formula	space group	method	remark	volume [Å³ per atom]	measured
La2Cu4As2P	C2221, No. 20	PET-OMat-S (machine-learned potential)	-	19.0	-
LuAgTe2	P-421m	PBEsol	-	27.1	-
K2NaLiPbO4	Cm, No. 8	PBEsol	-	15.2	-
NiPt3Si8	Pm-3m, No. 221	MACE-MPA-0 (machine-learned potential)	-	15.7	-
Mn2VCo4Ga	Amm2	r2SCAN	doubtful	11.8	-
Li2AgAsS4	I-42m, No. 121	PBEsol	-	20.3	-
Nb4W5	I4/mmm, No. 139	PET-OMat-S (machine-learned potential)	-	17.0	-
Rh2MnSe6	P-1	PBEsol	-	18.3	-
MgTiO3	P-1, No. 2	r2SCAN	-	14.2	MgTiO3 (R-3): volume = 10.25 Å³/atom (diffraction)
ZrRh3Ge2	P63/mmc, No. 194	vdW-DF3-opt1	-	15.2	-
HfZr2Se3Te3	Cm	rVV10	-	29.0	-
Zr2Hf2S6TeSe	Cm, No. 8	r2SCAN+D3(BJ)	-	24.1	-
Ba6Al3InO12	Amm2, No. 38	r2SCAN	-	15.4	-
CaZnSiGeN4	I-4, No. 82	LDA	-	11.6	-
Pd5Te2	C2/m, No. 12	PBEsol	-	16.9	-
Mg3La3IrPd2	P-62m, No. 189	PBEsol	-	22.8	-
K2AlF6	P-3m1	r2SCAN+D3(BJ)-ATM	-	13.5	-
ZrTiMoPd	F-43m, No. 216	SevenNet-0 (machine-learned potential)	-	17.3	-
CsCuSe	Cmcm, No. 63	HSE06	-	37.8	-
CoAsP	P21/c, No. 14	MACE-MPA-0 (machine-learned potential)	-	14.4	-
Ti3W2Rh	P4/mmm, No. 123	PBEsol	-	15.1	-
NaAgBi2W4O16	Cm, No. 8	HSE06	-	13.6	-
Hf2Zr2PtCu	Pm, No. 6	r2SCAN	-	19.3	-
Ba3Ti2O6	I4/mmm, No. 139	PBEsol	-	15.3	-